| Formula | Symmetry | Case | Functional | Remark | Result | measured |
|---|---|---|---|---|---|---|
| Nb$_2$O$_5$ (niobium pentoxide) | Pmmn | (010) surface, 12.8 Å film | PET-OMat-S (machine-learned potential) | - | surface energy 0.59 J m⁻² | - |
| GaInN2 | P3m1 | Zn substituting for In, 1 in 9 | LDA | - | substitution energy E$_{sub}$ 0.93 eV | - |
| NbWMo2S8 | P1 | P substituting for S (site 6 of 8), 1 in 16 | r²SCAN | doubtful: it includes the strain energy of another functional's geometry | substitution energy E$_{sub}$ 2.00 eV | - |
| (11$\bar{2}$0) Zn$_2$SSe surface | R3m | 7.8 Å film | HSE06@PBE | - | E$_{vac}$ − E$_{VBM}$ 6.59 eV | - |
| 3R-molybdenum disulfide | - | two-dimensional structure, 5 layers | PBE+D3(BJ) | - | cleaving energy 0.55 J m⁻² | - |
| TaSTe | F$\bar{4}$3m | - | PBE | - | formation energy per atom -0.66 eV per atom | - |
| CoNi4 | C2/m | (001) surface, 15.7 Å film | PBEsol | - | WF 4.71 eV | - |
| (100) perovskite calcium manganite surface | Pnma | 10.7 Å film | PBE | not the ground state | surface energy 0.90 J m⁻² | - |
| LaLuY$_2$O$_6$ | Cm | - | r²SCAN | doubtful | reciprocal of the direction-averaged inverse hole effective mass 1.201 mₑ | - |
| Cs$_2$AgInBr$_2$Cl$_4$ | I4/mmm | - | LDA | doubtful: the gap is so narrow that the bands may be inverted | reciprocal of the direction-averaged inverse hole effective mass 0.536 mₑ | - |
| (11$\bar{2}$0) InAu$_2$Bi surface | P$\bar{6}$m2 | 6.6 Å film | PBEsol | doubtful | density of states N(E) averaged over approximately E$_F$ ± 0.2 eV 0.557 states/eV per atom | - |
| (0001) beta-silicon nitride surface | - | 4.4 Å film | BLYP | doubtful: it includes the strain energy of another functional's geometry | surface energy 2.71 J m⁻² | Si3N4 (phase not stated): mean surface energy = 1.8 J/m² (clean powder) |
| (110) BaCa surface | Pm$\bar{3}$m | 19.6 Å film | WC | - | density of states N(E) averaged over approximately E$_F$ ± 0.2 eV 1.351 states/eV per atom | - |
| Cd12S9Te2Se | P31m | - | Stillinger-Weber (force field) | - | shear modulus (VRH average) 35.08 GPa; E$_{VRH}$ 87.41 GPa; highest Γ-point phonon frequency of the simulation cell 370.3 cm^-1; mixing enthalpy with respect to P3m1 Cd$_4$S$_3$Se and P3m1 Cd$_4$S$_3$Te 0.313 meV/atom; Poisson's ratio (Hill) 0.246; isotropic aggregate V$_P$ 4.492 km/s | - |
| Al2Cu | P-3m1 | Zn substituting for Al, 5.56% Zn | r²SCAN | - | lattice constant a 2.821 Å; cell length c 6.183 Å; mean distance between the dopant and its 12 nearest neighbours 2.739 Å; ΔV$_{atom}$/V$_{atom}$ -0.309 % | - |
| Cd6Se5Te | R3 | - | PBEsol | - | lattice constant a 7.539 Å; cell length c 21.34 Å | - |
| TaWS4 | - | La substituting for Ta in a sheet, 1 in 6 | RPBE | doubtful: it includes the strain energy of another functional's geometry | substitution energy E$_{sub}$ 1.14 eV | - |
| Sn$_4$S$_7$Se | Pm | As on the S site (As$_{S}$) (site 7 of 7), 1 in 14 | PBE+D3(BJ) | - | lattice constant a 6.393 Å; b lattice parameter 3.691 Å; cell length c 11.69 Å; mean distance between the dopant and its 3 nearest neighbours 2.741 Å; ΔV$_{atom}$/V$_{atom}$ -0.074 % | - |
| CaPd2P2 | I4/mmm | (100) surface, 8.2 Å film | r2SCAN+rVV10 | doubtful | density of states N(E) averaged over approximately E$_F$ ± 0.2 eV 0.353 states/eV per atom | - |
| Ga | Cmce | (010) surface, 7.6 Å film | PBE | - | density of states N(E) averaged over approximately E$_F$ ± 0.2 eV 0.406 states/eV per atom | - |
| In$_3$AlN$_4$ | P3m1 | neutral vacancy on the In sublattice (V$_{In}$) (site 2 of 3), 32-atom cell | PBEsol | doubtful: the moment doesn't fit the electron count, so bands are partly filled on this k-mesh | theoretical E$_{LUMO}$ − E$_{HOMO}$ 0.000 eV | - |
| (0001) Mg$_3$Sn surface | P6$_3$/mmc | 7.7 Å film | r2SCAN+SOC | - | WF 3.65 eV | - |
| Al (aluminum) | - | (001) slab, about 10 Å thick, with Ni for the outermost Al | WC | - | theoretical VBM–CBM gap 0.00 eV | - |
| A15 Zr$_3$Au | Pm$\bar{3}$n | - | PET-MAD-S 1.6 (machine-learned potential) | - | volume per atom 21.0 Å³/atom | volume = 20.64 Å³/atom (diffraction) |